Calculations on Hf2ZrSn2S10 (P-3m1) (at the lattice parameters of Hf2ZrSn2Se10) with r2SCAN+D3(BJ) yield a mean nearest-neighbour distance of 2.592 Å and a S-site bond length averaged over the 3 nearest neighbours of 2.592 Å.

With r²SCAN, we obtain for NbWMn4 (P-3m1) (+2% biaxial strain in the (0001) plane) a unit-cell parameter a of 4.822 Å, a c-axis length of 7.625 Å, a volumetric mass density of 10.74 g/cm^3, a mean nearest-neighbour distance of 2.472 Å, a minimum distance from W to its nearest neighbors of 2.689 Å and a longest W–neighbour distance in the first coordination sphere of 2.927 Å.

Calculations on Zn4AtI7 (Cm) with HSE12 yield a calculated bandgap of 2.66 eV.

With r2SCAN-L, we obtain for K2BiRuO6 (Fm-3m) (at the lattice parameters of K2NbRuO6) (remark: doubtful: the cell isn't fully relaxed) a net magnetization of 0.27 μB/atom.

Experimentally, V2O5 (Pmmn) has a band gap of 2.1 eV. With GGA-PBEsol, we obtain for V2O5 (Pbam) (remark: doubtful: it relaxed to a cell whose proportions differ from the given one's by over 8%) a calculated bandgap of 1.16 eV.

With HSE, we obtain for K2AcBiS4 (P2/m) (remark: doubtful) a mh* (harmonic average over directions) of 1.112 m_0.

With HSE, we obtain for Sn3Si3N8 (C2) (+0.5% uniaxial strain parallel to [001]) a longest Si–neighbour distance in the first coordination sphere of 1.801 Å and a strain averaged over the two transverse directions of -0.188 %.

With GGA-PBEsol, we obtain for Fe2AsBr (R3m) (remark: not the ground state) a ΔEf of 0.23 eV atom⁻¹.

With r2SCAN+rVV10, we obtain for NiCo6Al (P4/mmm) a volume of 11.0 A^3/atom.

With PET-OMat-S (machine-learned potential), we obtain for Co4CuSn5 (P4/mmm) a ΔEf of 0.16 eV atom⁻¹.

Calculations on CsCrSe2 (R-3m) with WC yield a frequency of the lowest Γ-point optical mode (negative values denote imaginary frequencies) of 61.83 cm^-1.

Measurements on RuO2 (P42/mnm) find a volume of 10.46 Å³/atom (diffraction). Calculations on RuO2 (P42/mnm) with OFR2 yield a volume of 10.4 A^3/atom.

With HSE, we obtain for YRh2Si2 (I4/mmm) a density of states N(E) averaged over approximately EF ± 0.4 eV of 0.318 states/eV per atom.

As measured, unstrained MoIr3 (P63/mmc) has a volume of 14.29 Å³/atom (diffraction). With GGA-PBEsol, we obtain for MoIr3 (P63/mmc) (biaxially strained by -1.5% in the (0001) plane) a volume of 13.9 A^3/atom.

With PET-OMat-S (machine-learned potential), we obtain for TiNiSi2 (P4/mmm) (remark: without LO-TO splitting) a highest Γ-point phonon frequency of 392 cm^-1.

With r²SCAN, we obtain for Mn6FeGaO2 (Fm-3m) (at the lattice parameters of Mn6FeGaN2) a net magnetization of 2.31 μB/atom.

With DFT-LDA, we obtain for Li5NBr2 (Immm) a calculated Eg^dir of 2.331 eV.

Calculations on Cu2Ge3 (P63/mmc) with r²SCAN yield a volume of 16.2 A^3/atom.

With r2SCAN+rVV10, we obtain for SnClI (Pnma) (+1% uniaxial strain along [010]) a strain energy of 0.217 meV per atom and a uniaxial stress σ (positive in tension) of 0.252 GPa.

Calculations on MoMnAs (P4/nmm) (+1.5% uniaxial strain parallel to [100]) with GGA-PBEsol yield a c-axis length of 6.333 Å, a volumetric mass density of 8.304 g/cm^3, a mean nearest-neighbour distance of 2.513 Å, a minimum distance from Mn to its nearest neighbors of 2.450 Å, a longest Mn–neighbour distance in the first coordination sphere of 2.785 Å and a strain averaged over the two transverse directions of -0.643 %.

With GGA-PBEsol, we obtain for Mn3B4 (Immm) (+1% biaxial strain in the (010) plane) a longest B–neighbour distance in the first coordination sphere of 1.756 Å and an ε⊥ (normal to the (010) plane) of -0.595 %.

With vdW-DF2, we obtain for Pb2AlNbO6 (Fm-3m) a volume of 13.0 A^3/atom.

With PET-OMat-S (machine-learned potential), we obtain for Mn4FePtNi4 (P4/m) an incompressibility of 162 GPa.

With r²SCAN, we obtain for Ta3WAs4 (Cm) a volumetric mass density of 12.19 g/cm^3, a mean nearest-neighbour distance of 2.559 Å, a unit-cell parameter a of 12.41 Å, a b lattice parameter of 7.032 Å, a c-axis length of 8.909 Å and a cell angle beta (conventional cell) of 134.0 °.

Calculations on Fe3Ni (Immm) with r²SCAN yield a density of states N(E) averaged over approximately EF ± 0.2 eV of 0.721 states/eV per atom, an average vF of 3.615 10⁵ m/s, a spin polarisation of the electronic states near the Fermi level of -63.02 % and a largest local magnetic moment (spin contribution) of 2.873 Bohr magnetons.

Calculations on Hf3Nb3Pt2 (Pmm2) (-3% uniaxial strain parallel to [010]) with vdW-DF2 yield a volume of 19.4 A^3/atom.

With GGA-PBEsol, we obtain for Ag2CdSnSe3Te (Cm) a volume of 28.5 A^3/atom.

Calculations on C10H11NTe (P-1) (at 4 GPa) with optPBE-vdW (remark: doubtful) yield an electron band mass of 2.46 m_0.

With GGA-PBEsol, we obtain for ScNbMnFe (P42/mmc) (biaxially strained by +3% in the (001) plane) a density of states N(E) averaged over approximately EF ± 0.2 eV of 0.930 states/eV per atom, a spin polarisation of the electronic states near the Fermi level of -51.88 %, a largest local magnetic moment (spin contribution) of 0.539 Bohr magnetons, a strain energy of 25.88 meV per atom and a mean in-plane normal stress in the tension-positive convention of 9.363 GPa.

Calculations on EuCo4As3 (P4/mmm) with GGA-PBEsol yield a density of states N(E) averaged over approximately EF ± 0.2 eV of 0.675 states/eV per atom, a spin polarisation of the electronic states near the Fermi level of 19.74 % and a largest local magnetic moment (spin contribution) of 6.732 Bohr magnetons.

Calculations on Zr2MoSi2 (P4/mbm) with SG4 yield a density of states N(E) averaged over approximately EF ± 0.2 eV of 0.356 states/eV per atom.

Calculations on Zr2OsCo (R-3m) (+3% biaxial strain in the (110) plane, other dimensions held) with HISS (remark: not the ground state) yield a density of states N(E) averaged over approximately EF ± 0.4 eV of 0.389 states/eV per atom and a largest local magnetic moment (spin contribution) of 1.900 Bohr magnetons.